DFT results

antifluorite Be<sub>2</sub>C / r2SCAN / unit cell dimension a: 4.321 angstrom / ρ: 2.473 g cm⁻³ / average nearest-neighbor distance ⟨d<sub>NN</sub>⟩: 1.871 angstrom / minimum first-shell coordination distance d<sub>min</sub> of Be: 1.871 angstrom / maximum distance from Be to its first-shell neighbors: 1.871 angstrom; vs measured: a = 4.342 Å (fluorite type), density = 2.4 g/cm³
α-NaOH (Cmcm), at 1.5 GPa / PBE / V/N: 11 Å^3/atom; vs measured: NaOH (P21/m) at ambient pressure: volume = 10.98 Å³/atom (diffraction)